[HISS+SOC] C8H21NO4Se (P-1), on the lattice of C8H21NO4S: calculated minimum direct energy gap = 7.048 eV
[HSEsol] La3YLu2O9 (P3m1), -3% biaxial strain in the (10-10) plane: calculated minimum direct energy gap = 5.135 eV
[vdW-DF2] 1T-TiS2 (P-3m1): calculated minimum direct energy gap = 0.484 eV
[HSE12s] calcium lanthanum sodium selenide Ca2LaNaSe4 (Cmmm): calculated minimum direct energy gap = 2.904 eV
[r2SCAN+D4] BTe (P-3m1): calculated minimum direct energy gap = 2.845 eV
[HSE06 hybrid DFT] Cs2Na2HgSb2 (R-3m): calculated minimum direct energy gap = 1.311 eV, directional harmonic mean hole mass ⟨1/mh*⟩⁻¹ = 1.315 m0
[DFT-LDA] double perovskite Ba2CdWO6 (Fm-3m), pressurized to 6 GPa: calculated minimum direct energy gap = 3.594 eV
[HSE06 hybrid DFT] GaB4P5 (R3m) (remark: doubtful): calculated minimum direct energy gap = 2.064 eV
[HSEsol] CTe2 (Pa-3): calculated minimum direct energy gap = 1.871 eV
[evGW0@r2SCAN] aluminum indium selenide AlIn2Se3 (P1): calculated minimum direct energy gap = 2.196 eV
[HSEsol] Cs2SeO3 (P321): calculated minimum direct energy gap = 5.519 eV
[M05-2X] ordered Sr2Li2As0.5P0.5Bi (P-6m2): calculated minimum direct energy gap = 3.773 eV
[HSE06 hybrid DFT] Pb2Zn3S4Se (R3m): calculated minimum direct energy gap = 1.423 eV
[r2SCAN meta-GGA] gallium sulfide GaS (R-3m), +2.4% strain applied along the [11-20] axis: calculated minimum direct energy gap = 1.911 eV; vs lab value: GaS (3-layer polytype, R-3m): band gap = 2.55 eV (film, room-temperature photoluminescence)
[DFT (PBEsol)] lutetium fluoride LuF3 (Pm-3m): calculated minimum direct energy gap = 6.095 eV
[HSE06+D3(BJ)] Y4Bi2Se9 (P-1), on the lattice of Bi2Sb4Se9: calculated minimum direct energy gap = 2.338 eV, directional harmonic mean hole mass ⟨1/mh*⟩⁻¹ = 1.093 m0
[HSE12] cesium gold selenide CsAuSe2 (P4/mbm), pressurized to 1 GPa: calculated minimum direct energy gap = 2.434 eV
[GW (G0W0 from HSE06)] YPO4 (P6222): calculated minimum direct energy gap = 7.676 eV; vs lab value: YPO4 (I41/amd): optical gap = 8.55 eV (powder, 7 K, exciton peak in VUV luminescence excitation spectrum)
[GW (G0W0 from r2SCAN)] magnesium mercury zinc sulfide Mg3HgZn2S6 (Cm): calculated minimum direct energy gap = 3.260 eV
[r2SCAN meta-GGA] RbInI4O12 (C2), +0.5% equibiaxial strain in (001): calculated minimum direct energy gap = 3.626 eV
[HSE06 hybrid DFT] B5AlP5As (P3m1), +3% axial strain along [11-20] at fixed cross-section (remark: doubtful): calculated minimum direct energy gap = 1.651 eV
[GW (G0W0 from r2SCAN)] zinc tin oxide ZnSn2O5 (C2/c): calculated minimum direct energy gap = 3.059 eV
[DFT-LDA] potassium sodium vanadium oxide KNa2VO4 (I-42m): calculated minimum direct energy gap = 3.918 eV
[evGW0@PBEsol] CO2 (P42/mnm), pressurized to 2 GPa: calculated minimum direct energy gap = 11.45 eV
[r2SCAN meta-GGA] Aurivillius-phase BaBi2Nb2O9: calculated minimum direct energy gap = 2.275 eV
[LDA+U] CdGa2S2Se2 (P1), at the lattice parameters of MnGa2S2Se2: calculated minimum direct energy gap = 1.606 eV
[GW (G0W0 from r2SCAN)] cubic K2TeBr6, -1% strain applied along the [001] axis: calculated minimum direct energy gap = 3.762 eV
[DD-r2SCANH] C18H12N4 (P-1), pressurized to 1 GPa: calculated minimum direct energy gap = 2.786 eV
[DFT-LDA] Hg3Zn3Se4Te2 (P3m1), -4.5% strain applied along the [0001] axis (remark: doubtful: the gap is so narrow that the bands may be crossed or inverted): calculated minimum direct energy gap = 0.052 eV
[HSE06 hybrid DFT] C3H6MoN2O6 (P21/m): calculated minimum direct energy gap = 4.133 eV, directional harmonic mean hole mass ⟨1/mh*⟩⁻¹ = 4.513 m0
[TASK] C8H6O4 (P-1), pressurized to 1 GPa: calculated minimum direct energy gap = 3.198 eV
[HSEsol] SiTe2 (I4/mcm): calculated minimum direct energy gap = 0.896 eV, directional harmonic mean hole mass ⟨1/mh*⟩⁻¹ = 1.126 m0